compound  symmetry  system  functional  remark  result  observed
Sc4Sb2AsP  P-3m1, no. 164  -  MACE-MPA-0 (machine-learned potential)  -  arithmetic mean of the Voigt and Reuss shear moduli 47.21 GPa; aggregate Young's modulus Y (VRH) 116.9 GPa; elastic stiffness constant C11 117.9 GPa; elastic stiffness constant C12 38.00 GPa; elastic stiffness constant C13 58.40 GPa; elastic stiffness constant C33 129.0 GPa  -
Cu2ZnSiSSe3  Cm  Cm order with 50% unlike pairs  AM05  doubtful: it includes the strain energy of another functional's geometry  formation energy -0.3 eV atom⁻¹  -
BaSc4O7  Pmmn, no. 59  -  SevenNet-l3i5 (machine-learned potential)  -  lowest optical phonon frequency at Γ (imaginary shown as negative) 51.53 cm-1  -
KLi3S2  R-3m, no. 166  -  r²SCAN  -  formation energy -1.4 eV atom⁻¹  -
Cd2SnGeP3As  P1  -  GGA-PBEsol  -  atomic volume 24 Å³ per atom  -
Mn4Fe2Pd2CoNi3  I4mm, no. 107  -  SevenNet-l3i5 (machine-learned potential)  -  atomic volume 13 Å³ per atom  -
WMo3Se3Te5  P3m1, no. 156  -3% biaxial strain in the (0001) plane  rev-vdW-DF2  -  mean in-plane stress (negative in compression) -5.847 GPa  -
Cr6AgSe8  R-3, no. 148  -  rMS-RPBEl  -  density of states within about 0.4 eV of the Fermi energy 0.540 states/eV per atom  -
Sc2YAlN4  Cmm2, no. 35  -  r²SCAN  -  theoretical band gap 0.8 eV  -
Sn2Ta2SSe7  P3m1, no. 156  -  LAK  -  density of states within about 0.4 eV of the Fermi energy 0.323 states/eV per atom  -
Co2BiAsS2  P21, no. 4  on the lattice of Ir2BiAsS2  mBJ  -  theoretical minimum direct energy gap 1.041 eV  -
urea (CH4N2O)  P-421m  at 2 GPa  r2SCAN+D3(BJ)  -  theoretical band gap 5.7 eV  CH4N2O (P-421m) at ambient pressure: optical gap 6.18 eV (optical data)
LaCoGe  P4/nmm, no. 129  spins alternating (001) planes  HSE  doubtful: it includes the strain energy of another functional's geometry  ΔE vs. the FM-initialized calculation -8.55 meV per Co atom  -
xenon  Im-3m, no. 229  -  LDA  -  atomic volume 50 Å³ per atom  -
Hf3NiRh2  P4/mmm, no. 123  -  GGA-PBEsol  -  mass per unit volume 13.49 g cm⁻³; average distance from each atom to its closest neighbor 2.757 Å; cell parameter a 3.197 Å; cell length c 9.633 Å; ⟨d⟩ from the Ni site to its 8 NNs 2.740 Å  -
VPd6In  P4/mmm  at 2.5 GPa  r²SCAN  -  cell parameter a 3.908 Å; cell length c 7.865 Å; mass per unit volume 11.12 g cm⁻³; average distance from each atom to its closest neighbor 2.722 Å; distance from indium to the closest atom in its first coordination shell 2.764 Å; longest In–X distance (X = first-shell neighbor) 2.838 Å  -
Na4TeO5  I4, no. 79  -  HSE  -  formation energy -1.5 eV atom⁻¹  -
Y3MnAl3Pb2  P-62m, no. 189  -  LDA  -  density of states within about 0.2 eV of the Fermi energy 0.722 states/eV per atom; spin polarization P close to the Fermi level -63.58 %; largest atomic spin magnetic moment 1.877 μB  -
TiRuRhTl  F-43m  -  GGA-PBEsol  -  formation energy -0.3 eV atom⁻¹  -
HfRuRhIn  P-43m, no. 215  +1.5% biaxial strain in the (111) plane  r²SCAN  -  cell parameter a 6.459 Å; mass per unit volume 12.26 g cm⁻³; average distance from each atom to its closest neighbor 2.743 Å; distance from ruthenium to the closest atom in its first coordination shell 2.715 Å; longest Ru–X distance (X = first-shell neighbor) 2.809 Å; out-of-plane strain normal to (111) -0.992 %  -
InB5P3As3  Cm, no. 8  +4.5% shear strain between [100] and [010]  BEEF-vdW  -  density of states within about 0.4 eV of the Fermi energy 0.123 states/eV per atom; strain energy per atom 7.592 meV per atom; shear stress 3.619 GPa  -
Mg2HfZrIr2Ga2  P-4m2, no. 115  -  PET-OMat-S (machine-learned potential)  -  elastic stiffness constant C44 66.62 GPa; ν (Hill average) 0.354; longitudinal wave speed cL in a polycrystal 4.195 km s⁻¹; polycrystalline shear wave velocity 1.995 km s⁻¹; Debye temperature from elastic wave velocities 258.1 K  -
SrAu3  R-3m, no. 166  -  PET-OMat-S (machine-learned potential)  -  bulk modulus K 56 GPa  -
FePdSb  P4/nmm, no. 129  -  rVV10  -  polycrystalline shear wave velocity 1.666 km s⁻¹; Debye temperature from elastic wave velocities 215.6 K  -
Bi2Sb2Se3Te3  Imm2, no. 44  -  PET-OMat-S (machine-learned potential)  -  lowest optical phonon frequency at Γ (imaginary shown as negative) -39.29 cm-1  -
TiRh  P4/mmm, no. 123  -  LDA  -  atomic volume 14 Å³ per atom  volume 14.60 Å³/atom (diffraction)
CaNi2AlIn  I-4m2, no. 119  -  r²SCAN  -  atomic volume 18 Å³ per atom  -
Cu2Al3  P-3m1  +0.8% uniaxial strain along [1-100]  PET-OMAD-S (machine-learned potential)  -  strain energy per atom 0.276 meV per atom; longitudinal stress in uniaxial tension (+) or compression (−) 0.756 GPa  -
Cs4Au2PBi  Amm2, no. 38  -  r²SCAN  -  atomic volume 40 Å³ per atom  -
HfTiNbSn  P4mm, no. 99  -0.8% biaxial strain in the (001) plane  GGA-PBEsol  -  atomic volume 19 Å³ per atom  -
Ta3Pb  I-42m, no. 121  -1.5% biaxial strain in the (110) plane  GGA-PBEsol  -  density of states within about 0.4 eV of the Fermi energy 0.604 states/eV per atom; strain energy per atom 8.118 meV per atom; mean in-plane stress (negative in compression) -4.522 GPa  -
ilmenite-type zinc metatitanate  R-3, no. 148  +1% uniaxial strain along [0001], other dimensions held  LDA  -  CBM effective mass 2.91 m_e  -